Simulation summary

Task: estimate the rev-vdW-DF2 result for CdCl2 in R-3m (sheared by +3% between the [1-100] and [0001] axes).
Answer: computed smallest direct gap 3.445 eV
When unstrained CdCl2 (R-3m) is measured, the band gap is 6.4 eV (single crystal, near-normal-incidence reflectance).

Task: estimate the DFT-r2SCAN result for MgHg2STe2 in P3m1.
Answer: C44 12.14 GPa, ν (Hill average) 0.361, polycrystalline longitudinal sound velocity 3.112 km s⁻¹, aggregate shear-wave velocity V_S 1.450 km s⁻¹ and Debye temperature from elastic constants 154.0 K

Q: What does r²SCAN+rVV10 give for Ge2V2Te5 in P-3m1 (ordering with P-3m1 symmetry, 0% of pairs unlike)?
A: The total magnetic moment per atom is 0.57 Bohr magnetons per atom.

Task: estimate the DFT-r2SCAN result for WTiSi2 in Pmc21 (under uniaxial strain of +0.75% in the [010] direction).
Answer: density of electronic states g(E) within roughly 0.2 eV on either side of the Fermi level 0.660 states/eV per atom, energy relative to the unstrained structure 0.820 meV per atom and uniaxial stress (tension positive) 2.674 GPa

Task: estimate the PBE+U result for MgNi2V2O8 in P21/c.
Answer: maximum spin magnetic moment on a single atom 1.780 Bohr magnetons

Q: What does DFT-PBEsol give for hcp Zn in P63/mmc (+1.5% (11-20) biaxial strain)?
A: The V/N is 14.4 Å³ per atom.
Experiment gives unstrained Zn (P63/mmc) a volume of 15.21 Å³/atom (diffraction).

Q: What does PET-OMat-S (machine-learned potential) give for ZrMn4Al8 in I4/mmm (at 2 GPa)?
A: The V/N is 14.0 Å³ per atom.

Q: What does SevenNet-l3i5 (machine-learned potential) give for Ti2TaNb2N5 in C2/m?
A: The lowest zone-centre optic mode frequency (negative when imaginary) is 71.24 cm⁻¹.

Q: What does DFT-PBEsol give for ordered ZnZr0.5Ti0.5O3 in R3 (at the lattice parameters of Cd2ZrTiO6)?
A: The average nearest-neighbor distance ⟨d_NN⟩ is 1.921 Å and the average distance from the Zn site to its 3 nearest neighbors is 1.968 Å.

Q: What does DFT-PBE give for scheelite-type CaSeO4 (at the lattice parameters of CaMoO4)?
A: The average nearest-neighbor distance ⟨d_NN⟩ is 1.823 Å and the average distance from the Se site to its 4 nearest neighbors is 1.684 Å.

Q: What does CHGNet 0.3.0 (machine-learned potential) give for a 2D slab of MoSSe (at the lattice parameters of GeSSe) (remark: without LO-TO splitting)?
A: The highest phonon wavenumber at q = 0 (without LO–TO splitting) is 363 cm⁻¹.

Task: estimate the PBE+D3(BJ) result for ordered AlSe0.5S0.5 in R3m.
Answer: V/N 22.9 Å³ per atom